DFT (r2SCAN) run on ordered Ta₀.₄Nb₀.₆N (space group P6̄m2, No. 187), (0001) in-plane biaxial strain of -2.25%, no out-of-plane cell relaxation (remark: doubtful) finished: density of states within about 0.2 eV of the Fermi level = 0.042 states/eV per atom
DFT-PBEsol run on CdPb₃SeTe₃ (space group Pmmm, No. 47), uniaxially strained by -1.2% along [010] finished: longest distance from Pb to its first shell of neighbours = 3.226 Å, mean transverse strain = 0.093 %
DFT-PBE run on Fe₂PdPt (space group Pmmm, No. 47) finished: energy of formation = -0.2 eV/atom
PBEsol+D3(BJ) run on KSbF6 (space group P42/mcm), at 10 GPa finished: calculated band gap = 5.3 eV
DFT (LDA) run on 6H-germanium carbide (space group P6₃mc, No. 186), initially P63mc, polymorph 2 finished: density = 6.051 g/cm³, mean distance to the nearest neighbour = 1.960 Å, lattice constant a = 3.200 Å, lattice constant c = 15.72 Å, shortest distance from Ge to another atom = 1.960 Å
DFT-PBEsol run on L12 AgAu₃ (space group Pm3̄m, No. 221), (001) in-plane biaxial strain of +1% finished: density of states within about 0.2 eV of the Fermi level = 0.259 states/eV per atom, mean Fermi velocity = 10.02 10⁵ m/s, energy relative to the unstrained cell = 1.316 meV/atom, mean in-plane stress, positive in tension = 1.152 GPa
GW (G0W0@PBE) run on ordered In₀.₅Al₀.₅Sb (space group P4̄m2, No. 115) finished: calculated smallest direct gap = 1.139 eV
CHGNet 0.3.0+D3(BJ) (machine-learned potential) run on β-GaSe (space group P63/mmc), +2.4% biaxial strain in the (0001) plane finished: volume = 24 Å³/atom; vs observed: unstrained GaSe (P63/mmc): volume = 24.13 Å³/atom (diffraction)
DFT (LDA) run on lead titanate (space group P4mm, No. 99), (001) in-plane biaxial strain of +2.4% finished: volume = 12 Å³/atom; vs observed: unstrained PbTiO3 (P4mm): volume = 12.66 Å³/atom (90 K, diffraction)
DFT-PBEsol run on 8H-silicon carbide (space group P6₃mc, No. 186) finished: calculated band gap = 1.7 eV; vs observed: band gap = 2.86 eV (8H, indirect, exciton gap)
PET-OMat-S+D3(BJ) (machine-learned potential) run on C₂SiZr (space group P6₃mc, No. 186) finished: bulk modulus = 159 GPa
DFT-PBE run on ordered PtGe₀.₅Si₀.₅ (space group P2₁/m, No. 11) finished: energy of formation = -0.6 eV/atom
DFT-PBEsol run on CoRh (space group P6̄m2, No. 187) finished: volume = 12 Å³/atom
DFT (r2SCAN) run on Li₅O₆V₂ (space group Cc, No. 9) finished: largest spin moment on one atom = 1.700 μB
DFT (r2SCAN) run on monoclinic cobalt diantimonide (remark: doubtful: it includes the strain energy of another functional's geometry) finished: energy of formation = -0.1 eV/atom; vs observed: formation enthalpy = -13 kcal/mol, or -0.188 eV/atom (single crystal, 298 K)
DFT (LDA) run on CGe₅Si₂ (space group P3m1, No. 156), (0001) in-plane biaxial strain of +1% finished: lattice constant a = 3.793 Å, lattice constant c = 12.31 Å, density = 4.670 g/cm³, mean distance to the nearest neighbour = 2.226 Å, shortest distance from Ge to its first shell of neighbours = 2.263 Å, longest distance from Ge to its first shell of neighbours = 2.444 Å